Nd4MnOSe6 (P63mc): theory against experiment

### Volume
| source | value | notes |
|---|---|---|
| DFT-r2SCAN | 23.66 Å³/atom | calculated |
| lab | 22.90 Å³/atom | diffraction |